Calculations on NiAgIn in P3m1 with MACE-MPA-0 (machine-learned potential) yield an elastic constant C44 of 24.53 GPa, a Poisson's ratio (Hill average) of 0.391, a longitudinal speed of sound in a polycrystal of 3.770 km/s, a transverse speed of sound in a polycrystal of 1.593 km/s and an elastic Debye temperature of 210.4 K. With r²SCAN, we obtain for the (11-20) surface of β-MoSi2 in P6222 (3.8 Å film) a mean distance to the nearest neighbour of 2.475 Å, a distance between the film's outermost nuclei of 2.373 Å and a shortest distance between two atoms of 2.424 Å. With HSE06@PBE, we obtain for SnSO4 in Pnma a calculated band gap of 5.05 eV. Calculations on Pt$_5$CdP in P4/mmm with PET-OMat-S (machine-learned potential) yield a volume of 16.1 Å³/atom. With PBE+D3, we obtain for PbSiO$_3$ in Pm-3m a volume of 10.5 Å³/atom. Experimentally, PbSiO3 (P2/c) has a volume of 14.93 Å³/atom (diffraction). Calculations on K2MgZnF6 in Fm-3m with PET-MAD-S 1.6 (machine-learned potential) yield a formation energy of -3.23 eV/atom. Calculations on a Cd-for-Al substitution (CdAl) (site 1 of 4) in Al$_4$SeS$_3$ in P3m1 (1 in every 16 substituted) with LDA (remark: doubtful: the moment doesn't fit the electron count, so bands are partly filled on this k-mesh) yield a net spin moment of the cell of 0.505 μB and a largest spin moment on one atom of 0.027 μB. With GGA-PBE, we obtain for SnGeO4 in Pmn21 a formation energy of -1.53 eV/atom. Calculations on CuNiSn$_8$ in C222 with GGA-PBE (remark: doubtful: it includes the strain energy of another functional's geometry) yield an energy of mixing from CuSn4 and NiSn4 in the Ccce structure of -1.694 meV/atom. With GGA-PBEsol, we obtain for a (100)-oriented Cu2Sb-type MnAlGe surface (5.8 Å thin film) a magnetic moment of 0.77 μB/atom. Calculations on a (001)-oriented BeHg$_2$Zn surface in P2$_1$ (18.8 Å thin film) with PW91 yield a density of states within about 0.2 eV of the Fermi level of 0.312 states/eV per atom. Calculations on a (100)-oriented t-HfO$_2$ surface (19.7 Å thin film) with vdW-DF-cx yield a calculated band gap of 3.81 eV. In the lab, bulk HfO2 (monoclinic, P21/c) shows a band gap of 5.7 eV. Calculations on AlB2-type YB2 in P6/mmm with r²SCAN yield a volume of 12.1 Å³/atom. Measurements on it find a volume of 12.12 Å³/atom (diffraction). With r²SCAN+rVV10, we obtain for a two-dimensional crystal of Ca$_2$FeO$_3$Cl in P4/nmm (number of layers: 1) a density of states within about 0.2 eV of the Fermi level of 0.115 states/eV per atom, a spin polarisation near the Fermi level of -43.60 % and a largest spin moment on one atom of 3.889 μB. With PBE+D3(BJ), we obtain for a two-dimensional crystal of BiSb$_3$Se$_2$Te$_4$ in Pm (number of layers: 2) an electron affinity of 4.42 eV. With r²SCAN+rVV10, we obtain for a neutral Mo-on-Ti antisite defect (MoTi) in TiMoS$_2$Se$_2$ in P3m1 (24 atoms per supercell) a density of states within about 0.4 eV of the Fermi level of 0.321 states/eV per atom.